Computed values

KNp2Se6 (Immm) by PBEsol+SOC → largest on-site spin moment 2.855 Bohr magnetons, maximum magnitude of the site-projected orbital moment 2.682 Bohr magnetons
Tb2O2Te (I4/mmm) by PBEsol+SOC → largest on-site spin moment 5.718 Bohr magnetons, maximum magnitude of the site-projected orbital moment 1.830 Bohr magnetons
Ag1 Fe1 O6 Ta1 (No. 149), on the lattice of TaRuAgO6 by DFT-HSE06 → largest on-site spin moment 3.184 Bohr magnetons
C14H20CuF12N2O2 (No. 13), at 1.5 GPa by HSE03 → largest on-site spin moment 0.660 Bohr magnetons
Ba1 O8 V3 (No. 12), +1% biaxial strain in the (001) plane by DFT-HSE06 → largest on-site spin moment 0.938 Bohr magnetons
B4 U1 W1 (No. 65), +2% biaxial strain in the (001) plane by AM05+SOC (remark: doubtful) → largest on-site spin moment 0.317 Bohr magnetons
MoVPt2Se8 (P2) by DFT-HSE06 (remark: doubtful) → largest on-site spin moment 1.804 Bohr magnetons
VF3 (vanadium trifluoride), free-standing 2D crystal by DFT-HSE06 (remark: doubtful: the cells may be in different spin or electronic states, so their differences needn't come from the stated change) → largest on-site spin moment 1.952 Bohr magnetons
delafossite copper(I) ferrite by DFT-HSE06 → largest on-site spin moment 4.213 Bohr magnetons; vs measured: ordered moment 4.4 μB (delafosite, for Fe)
rhombohedral BiFeO3 (R3c) by WC → largest on-site spin moment 3.478 Bohr magnetons; vs measured: ordered moment 3.8 μB (for Fe, approximate)
Ba2MnMoO6 (Fm-3m) by optB88-vdW+SOC → largest on-site spin moment 3.532 Bohr magnetons, maximum magnitude of the site-projected orbital moment 0.016 Bohr magnetons; vs measured: ordered moment 3.87 μB (for Mn, 1.5 K, neutron powder diffraction)
Ba1 O6 Rh1 S1 (No. 149), +2.25% shear strain between [0001] and [11-20] by DFT-HSE06 → largest on-site spin moment 0.642 Bohr magnetons
V5S8 (pentavanadium octasulfide) (No. 12), +1% biaxial strain in the (100) plane by DFT-HSE06 → largest on-site spin moment 1.970 Bohr magnetons; vs measured: unstrained V5S8 (C2/m): ordered moment 1.5 μB (for V, neutron diffraction)
Pt1 Te6 Ti1 V1 (No. 8) by HSE06+D3(BJ) → largest on-site spin moment 1.899 Bohr magnetons
Ca3 Cl2 Fe2 O5 (No. 139) by DFT-HSE06 → largest on-site spin moment 4.230 Bohr magnetons
breathing pyrochlore CuInCr4Se8, spins parallel by HSE12s → largest on-site spin moment 3.202 Bohr magnetons